CdGdAsO (space group P4/nmm) by LDA+U+SOC -> magnetic moment 1.74 μB per atom
Ti4CuAl (space group P4/mmm) by PBEsol -> ΔH_f -0.19 eV atom⁻¹
AlRhU (space group P-62m), uniaxial strain ε = +1.5% along [0001] by HSE06 -> magnetic moment 0.76 μB per atom; vs measured: unstrained AlRhU (P-62m): saturation moment per atom = 0.35 μB (single crystal, 2 K, SQUID magnetometry)
Sn3Si3N8 (space group C2), +1% uniaxial strain along [001] by PBEsol -> directional harmonic mean hole mass ⟨1/m_h*⟩⁻¹ 1.443 m_0, energy relative to the unstrained structure 0.494 meV/atom, uniaxial stress (tension positive) 1.393 GPa
K4RuO4 (space group C2/m) by HSE06 -> maximum atom-resolved spin moment 1.359 Bohr magnetons
In2YNaI6 (space group R3) by r2SCANh -> calculated energy gap 3.59 eV
Ge2H2Cl4 (space group P21/c) by LDA -> calculated energy gap 3.95 eV
Ag3Ir6Ru (space group P3m1) by MACE-MPA-0 (machine-learned potential) (remark: without LO-TO splitting) -> top zone-centre optical mode 192 cm-1
Ni5Fe2Cr (space group I4/mmm), (001) in-plane biaxial strain of -3% by SevenNet-0 (machine-learned potential) -> atomic volume 10.8 A^3/atom
ordered Sn0.5Ge0.5Se0.5Te0.5 (space group Pm), (001) in-plane biaxial strain of +1.5% by LDA -> energy relative to the unstrained structure 2.715 meV/atom, average in-plane stress (tensile positive) 1.089 GPa
Co2Cu3Fe3 (space group Pm) by r2SCAN -> ΔH_f 0.08 eV atom⁻¹
Ti3GaC (space group Pm-3m), +3% biaxial strain in the (001) plane by r2SCAN -> density of states N(E) averaged over approximately E_F ± 0.2 eV 0.670 states/eV per atom, energy relative to the unstrained structure 28.84 meV/atom, average in-plane stress (tensile positive) 10.07 GPa
PtFeHf2Sb2 (space group I-42d), +2.4% (001) biaxial strain, out-of-plane dimension fixed by HSE06 (remark: doubtful: two programs disagree under PBEsol) -> energy relative to the unstrained structure 24.70 meV/atom
AlN (space group F-43m) by r2SCAN -> m_e* 0.37 m_0
Ni3LuSi2 (space group P6/mmm), (0001) in-plane biaxial strain of +0.5% by r2SCAN -> density of states N(E) averaged over approximately E_F ± 0.2 eV 0.599 states/eV per atom, energy relative to the unstrained structure 0.519 meV/atom, average in-plane stress (tensile positive) 1.514 GPa
AgNiAs (space group F-43m) by HSE12 -> atomic volume 16.0 A^3/atom
RhNiMnTa (space group I-4m2) by PBEsol+SOC -> density of states N(E) averaged over approximately E_F ± 0.4 eV 0.838 states/eV per atom, maximum atom-resolved spin moment 2.392 Bohr magnetons, largest single-atom μ_orb (magnitude) 0.034 Bohr magnetons
C6H5IN2 (space group P-1) by rVV10 (remark: doubtful) -> directional harmonic mean hole mass ⟨1/m_h*⟩⁻¹ 2.891 m_0
TiMg2S4 (space group P-3m1) by MACE-MPA-0 (machine-learned potential) -> bulk elastic modulus 47 GPa
ordered CdSe0.25Te0.25S0.5 (space group Amm2), (100) in-plane biaxial strain of -1.6% by PET-OMat-S+D3(BJ) (machine-learned potential) -> atomic volume 27.9 A^3/atom
Rb2BaPtO4 (space group I-4m2) by MACE-MPA-0 (machine-learned potential) -> atomic volume 19.8 A^3/atom
FeRh2In (space group P4/mmm), spins up-up-down by LDA -> density of states N(E) averaged over approximately E_F ± 0.4 eV 0.964 states/eV per atom, spin polarization near E_F -24.88 %, maximum atom-resolved spin moment 3.202 Bohr magnetons, energy relative to the FM-initialized state -38.66 meV per Fe atom
NbSn3S3Se5 (space group P3m1) by r2SCAN+rVV10 -> density of states N(E) averaged over approximately E_F ± 0.4 eV 0.203 states/eV per atom
RbV2S2O (space group P4/mmm) by r2SCAN -> ΔH_f -1.79 eV atom⁻¹